{"compound": "ThOSe", "space_group": "No. 129", "system": "structure from r2SCAN relaxation", "method": "r²SCANh", "theoretical electronic band gap [eV]": 1.77, "expt.": "band gap = 1.65 eV (single crystal, single-crystal optical absorption)"}